K4ZnP2 (R-3m): calculated and measured properties

Volume. Calculations give 32.12 Å³/atom with HSE06+D3, 34.14 Å³/atom with r²SCAN, 34.92 Å³/atom with GGA-PBE, 34.01 Å³/atom with PET-MAD-S 1.6 (machine-learned potential), 35.55 Å³/atom with revPBE, 33.3 Å³/atom with GGA-PBEsol, 31.48 Å³/atom with LDA, 33.16 Å³/atom with PET-OMAD-S (machine-learned potential), 33.48 Å³/atom with r2SCAN+rVV10, 34.07 Å³/atom with LAK, 34.95 Å³/atom with PET-OMat-S (machine-learned potential), 34.21 Å³/atom with rev-vdW-DF2, 33.77 Å³/atom with SCAN and 33.39 Å³/atom with HSEsol. Measurements give 34.53 Å³/atom (diffraction).

Lattice constant c. Calculations give 25.93 Å with GGA-PBEsol, 26.3 Å with GGA-PBE and 26.1 Å with r²SCAN. Experiment gives 26.101 Å (diffraction).

Highest zone-center phonon (calculated without LO-TO splitting). Calculations give 418.7 cm⁻¹ with r²SCAN, 416 cm⁻¹ with PET-OMAD-S (machine-learned potential), 394.6 cm⁻¹ with GGA-PBE, 345.4 cm⁻¹ with SevenNet-l3i5 (machine-learned potential), 413.5 cm⁻¹ with GGA-PBEsol, 422 cm⁻¹ with r2SCAN+rVV10 and 399.5 cm⁻¹ with PET-OMat-S (machine-learned potential). In the lab it is 415 cm⁻¹ (powder, far-infrared absorption).